Within r²SCAN+D3(BJ), SnSeO (P3m1) is found to have a near-Fermi-level density of states (DOS, window half-width ≈ 0.4 eV) of 0.161 states/eV per atom.
Within PET-MAD-S 1.6 (machine-learned potential), BeMg$_{4}$Te$_{5}$ (No. 82) is found to have an E$_{form}$ of -0.94 eV per atom.
Within GGA-PBEsol, Co$_{3}$Ni (No. 166) ((0001) plane strained biaxially by -3%) is found to have a cell length a of 2.374 Å, a c of 24.46 Å, a crystal density of 9.831 g/cc, a nearest-neighbor distance averaged over all atoms of 2.374 Å, a d$_{min}$(Co–first shell) of 2.374 Å and a maximum distance from Co to its first-shell neighbors of 2.464 Å.
Within SevenNet-0 (machine-learned potential), a nanosheet of SnSe (biaxially strained in plane by +1.5%) is found to have a lowest zone-center optical phonon frequency (negative if imaginary) of 40.76 1/cm.
wurtzite InSb (No. 186) (at 1 GPa) was studied in r²SCAN, where its calculated energy band gap equals 0.17 eV. Measurements on InSb (cubic, F-43m) at ambient pressure find a band gap of 0.18 eV (300 K).
Within GGA-PBEsol, TiCu$_{4}$ (No. 87) ((001) plane strained biaxially by +4.5%) is found to have a near-Fermi-level density of states (DOS, window half-width ≈ 0.2 eV) of 0.436 states/eV per atom, a strain energy of 10.85 meV per atom and an average of the two in-plane principal stresses (tension taken as positive) of 2.762 GPa.
Within rev-vdW-DF2, La$_{5}$RuSe$_{4}$ (No. 87) is found to have a calculated energy band gap of 0.00 eV.
YB$_{6}$ (No. 221) ((110) plane strained biaxially by +2%) was studied in LDA, where its V/N equals 9.6 A^3/atom.
Within GGA-PBEsol, EuTaS$_{4}$ (No. 15) is found to have a spin polarization P close to the Fermi level of 83.44 % and a maximum site-projected spin moment of 6.275 Bohr magnetons.
Ga$_{6}$BAs$_{7}$ (No. 160) was studied in PET-MAD-S 1.6 (machine-learned potential), where its E$_{form}$ equals -0.31 eV per atom.
Pd2CuGa (P4/mmm) (-1.6% biaxial strain in the (001) plane) was studied in HISS, where its calculated energy band gap equals 0.00 eV.
Within GGA-PBEsol, cubic perovskite CaTiO$_{3}$ is found to have a V/N of 11.4 A^3/atom. Experiment gives CaTiO3 (Pnma) a volume of 11.18 Å³/atom (diffraction).
Within PBEsol+DMFT, RuBi$_{2}$ (No. 12) is found to have a largest long-lived d-shell local moment in the paramagnetic state of 0.125 Bohr magnetons, a largest instantaneous d-shell moment m$_{inst}$ of 1.485 Bohr magnetons and a mass enhancement m*/m of 1.139.
Within HSE, Tl2CdZnF6 (Fm-3m) is found to have a m$_{e}$* of 0.56 m₀.
Within LAK, HfPtS$_{3}$Te (No. 156) (remark: doubtful: it includes the strain energy of another functional's geometry) is found to have an E$_{form}$ of -1.09 eV per atom.
FeRh$_{2}$In$_{3}$ (No. 123) was studied in HSE (remark: not the ground state), where its magnetization M equals 0.38 μB per atom.